{"formula": "orthorhombic BC₂N", "sg": "#25", "case": "neutral boron on the carbon site (next to 2 C and 2 N), 32-atom cell", "xc": "DFT (PBE)", "mean radial shift ⟨Δr⟩ of the defect's first neighbours (negative if inward) [Å]": 0.049, "maximum host-atom displacement Δr_max [Å]": 0.057}
{"formula": "(11-20) rhombohedral HfSiC₂ surface", "sg": "#160", "case": "8.3 Å film", "xc": "DFT (PBEsol)", "ionisation energy [eV]": 3.8}
{"formula": "monoclinic In₆P₂As₃Sb", "sg": "#8", "xc": "r2SCAN meta-GGA", "average distance between In and its 4 nearest neighbours [Å]": 2.650}
{"formula": "monoclinic AgAuTe₄", "sg": "#13", "case": "bromine-on-tellurium substitution (3-fold site), 1 in 16", "xc": "DFT-LDA", "remark": "doubtful: it includes the strain energy of another functional's geometry", "substitution energy E_sub [eV]": -0.6}
{"formula": "trigonal ordered Ge₀.₅Si₀.₅C", "sg": "#156", "case": "neutral carbon vacancy (next to 4 Ge), under -1% of biaxial strain in the (0001) plane, 32-atom cell", "xc": "HSE06 hybrid DFT", "remark": "doubtful", "net spin magnetic moment per cell [μB]": 0.500, "maximum site-projected spin moment [μB]": 0.146}
{"formula": "rhombohedral dibarium nitride (Ba₂N)", "sg": "#166", "xc": "DFT (PBEsol)", "formation enthalpy [eV per atom]": -0.7}
{"formula": "(11-20) trigonal CGeSi₆ surface", "sg": "#156", "case": "7.4 Å film", "xc": "DFT (PBEsol)", "remark": "doubtful: it includes the strain energy of another functional's geometry", "surface energy [J/m²]": 0.9}
{"formula": "TiMoSi2", "sg": "P-6m2", "case": "(010) surface, 7.3 Å film", "xc": "DFT-LDA", "N(E) within ~0.2 eV of E_F [states/eV per atom]": 0.801}
{"formula": "(111) fcc nickel surface", "case": "16.2 Å film", "xc": "DFT (PBE)", "mean nearest-neighbour (NN) spacing [Å]": 2.476, "slab thickness between the outermost nuclei [Å]": 14.16, "minimum interatomic distance [Å]": 2.466}
{"formula": "hexagonal AlBaSi", "sg": "#187", "case": "lanthanum-on-barium substitution, 1 in 8", "xc": "optB88-vdW", "remark": "doubtful: it includes the strain energy of another functional's geometry", "substitution energy E_sub [eV]": -0.1}
{"formula": "(110) rock salt zirconium(III) nitride surface", "case": "11.4 Å film", "xc": "DFT (PBE)", "surface energy [J/m²]": 2.6}
{"formula": "hexagonal Nb₂TaN₃", "sg": "#187", "case": "phosphorus-on-nitrogen substitution (next to 6 Nb), 1 in 12", "xc": "DFT (PBEsol)", "substitution energy E_sub [eV]": 3.0}
{"formula": "nickel monoaluminide (NiAl)", "case": "thin film exposing the (110) face, about 8 Å thick, with Cu for the outermost Al", "xc": "DFT (PBEsol)", "N(E) within ~0.2 eV of E_F [states/eV per atom]": 0.523}
{"formula": "monoclinic dilithium carbonate", "xc": "PET-OMAD-S (machine-learned potential)", "volume [Å³/atom]": 10, "measured": "volume 9.74 Å³/atom (diffraction)"}
{"formula": "CoSO", "sg": "P3m1", "xc": "DFT-LDA", "remark": "doubtful: it includes the strain energy of another functional's geometry", "formation enthalpy [eV per atom]": -0.7}
{"formula": "AsP", "case": "thin film exposing the (11-20) face, about 9 Å thick, with Sb for the outermost As", "xc": "revPBE", "vacuum work function [eV]": 4.2}
{"formula": "silicon(IV) oxide (SiO₂)", "case": "thin film exposing the (0001) face, about 13 Å thick, with S for the outermost O", "xc": "HSE06@PBE", "ionisation energy [eV]": 8.0}
{"formula": "(100) tetragonal ordered AlP₀.₅As₀.₅ surface", "sg": "#115", "case": "6.0 Å film", "xc": "PBE+D3", "remark": "doubtful: it includes the strain energy of another functional's geometry", "surface energy [J/m²]": 1.0}
{"formula": "δ-gallium monoselenide", "sg": "#186", "case": "ultrathin sheet, 4 layers", "xc": "PET-OMat-S+D3(BJ) (machine-learned potential)", "energy of cleavage [J/m²]": 0.3}
{"formula": "(11-20) trigonal ordered In₀.₅Ga₀.₅As₀.₅Sb₀.₅ surface", "sg": "#156", "case": "6.4 Å film", "xc": "DFT (PBEsol)", "electron affinity [eV]": 4.4}
{"formula": "trigonal ZrSSe", "sg": "#164", "case": "ultrathin sheet, 3 layers", "xc": "PBE+D3(BJ)", "electron affinity [eV]": 5.3}
{"formula": "WMo3Te8", "sg": "Pmm2", "case": "I substituting for Te (site 3 of 4), 1 in 16", "xc": "rVV10", "unit-cell parameter a [Å]": 3.605, "b [Å]": 14.21, "c-axis length [Å]": 6.241, "average nearest-neighbor distance at the 3-coordinate dopant site [Å]": 2.826, "relative change in mean atomic volume [%]": 0.132}
{"formula": "NaCrS2", "sg": "P-3m1", "case": "(11-20) surface, 7.0 Å film", "xc": "HSE03", "ionisation energy [eV]": 5.1}
{"formula": "hexagonal Pd₅La", "sg": "#191", "case": "neutral palladium vacancy (6-fold site), 36-atom cell, Pd-rich", "xc": "PET-OMat-S (machine-learned potential)", "formation energy [eV]": 1.0}
{"formula": "rhombohedral TiHfBN", "sg": "#160", "xc": "DFT (PBE)", "N(E) within ~0.4 eV of E_F [states/eV per atom]": 0.254}
{"formula": "WMoSi4", "sg": "C2/m", "case": "(100) surface, 11.7 Å film", "xc": "revPBE", "N(E) within ~0.2 eV of E_F [states/eV per atom]": 0.378}
{"formula": "monoclinic Ti₂ZrHf₃N₆", "sg": "#6", "xc": "r2SCAN meta-GGA", "remark": "doubtful: it includes the strain energy of another functional's geometry", "alloy formation enthalpy from the P2/m parent compounds HfTiN₂ and HfZrN₂ [meV per atom]": 11.53}
{"formula": "HfZrS2Se2", "sg": "P3m1", "case": "Sb substituting for Se (next to 3 Hf), 1 in 8", "xc": "vdW-DF-cx", "theoretical gap between the highest occupied and lowest unoccupied levels [eV]": 0.000}
{"formula": "cesium hexabromoplatinate(IV) (Cs₂PtBr₆)", "case": "thin film exposing the (110) face, about 8 Å thick (on the ordered crystal's own axes)", "xc": "HSE06@PBE", "electron affinity [eV]": 4.5}
{"formula": "(110) orthorhombic ordered Ge₀.₅Si₀.₅O₂ surface", "sg": "#20", "case": "5.0 Å film", "xc": "revTPSS", "remark": "doubtful: it includes the strain energy of another functional's geometry", "surface energy [J/m²]": 0.5}
{"formula": "(100) tetragonal GaNi₂HfAs surface", "sg": "#107", "case": "5.7 Å film", "xc": "DFT (PBEsol)", "vacuum work function [eV]": 4.4}
{"formula": "rhombohedral InSbTe₃", "sg": "#160", "case": "bromine-on-tellurium substitution (next to 3 Sb), 4.76% Br", "xc": "DFT-LDA", "N(E) within ~0.4 eV of E_F [states/eV per atom]": 0.277}